{"compound": "Zr3PtNiCuAl3", "space_group": "P-6, #174", "method": "WC", "remark": "doubtful: it includes the strain energy of another functional's geometry", "formation energy [eV/atom]": -0.74}
{"compound": "Y3N2", "space_group": "R-3m", "method": "r²SCAN", "volume [Å³/atom]": 18.5}
{"compound": "TcOF4", "space_group": "C2/c, #15", "measured": "TcOF4 (P63/m): volume 15.43 Å³/atom (diffraction)", "method": "r²SCAN+rVV10", "volume [Å³/atom]": 13.3}
{"compound": "CaCu4In", "space_group": "F-43m", "method": "OFR2", "density of states within about 0.2 eV of the Fermi level [states/eV per atom]": 0.466}
{"compound": "Magnéli phase W10O29", "system": "+2.4% shear deformation between [001] and [010]", "method": "r²SCAN+SOC", "density of states within about 0.4 eV of the Fermi level [states/eV per atom]": 0.107}
{"compound": "NbAs (niobium monoarsenide)", "space_group": "I41md, #109", "system": "+1.12% shear deformation between [001] and [110]", "measured": "unstrained NbAs (I41md): band gap 0 eV (metallic, no gap)", "method": "HISS", "calculated band gap [eV]": 0.00}
{"compound": "KInI3", "space_group": "R3, #146", "method": "PET-MAD-S 1.6+D3(BJ) (machine-learned potential)", "volume [Å³/atom]": 42.4}
{"compound": "Sr3MoO6", "space_group": "P21/c, #14", "system": "-2% (100) biaxial strain", "method": "CHGNet 0.3.0 (machine-learned potential)", "volume [Å³/atom]": 15.1}
{"compound": "Co2Ag3Al3", "space_group": "P4/mmm, #123", "system": "under 7.5 GPa", "method": "HSEsol", "calculated band gap [eV]": 0.00}
{"compound": "La3Mg4Lu", "space_group": "P4/mmm, #123", "method": "SevenNet-l3i5 (machine-learned potential)", "formation energy [eV/atom]": -0.09}
{"compound": "PbSnSeTe", "space_group": "Pmm2", "system": "+1.2% biaxial strain in the (001) plane", "method": "GGA-PBEsol", "volume [Å³/atom]": 30.2}
{"compound": "hexagonal tantalum heminitride", "space_group": "P-31m, #162", "system": "under uniaxial strain of -2.4% in the [1-100] direction", "method": "r²SCAN", "density of states within about 0.2 eV of the Fermi level [states/eV per atom]": 0.335, "uniaxial stress, positive in tension [GPa]": -8.710}
{"compound": "BaPtPb3", "space_group": "I4mm, #107", "method": "GGA-PBEsol", "formation energy [eV/atom]": -0.47}
{"compound": "CaB2O4", "space_group": "Cccm", "method": "GGA-PBEsol", "elastic Debye temperature [K]": 750.7}
{"compound": "Ag7Zr6F31", "space_group": "R-3, #148", "system": "under uniaxial strain of +0.5% in the [11-20] direction", "method": "DD-r²SCANH", "calculated band gap [eV]": 6.76}
{"compound": "FePd2Ni", "space_group": "P2/m, #10", "system": "under 8 GPa", "method": "r²SCAN+SOC", "magnetic moment [μB/atom]": 1.13}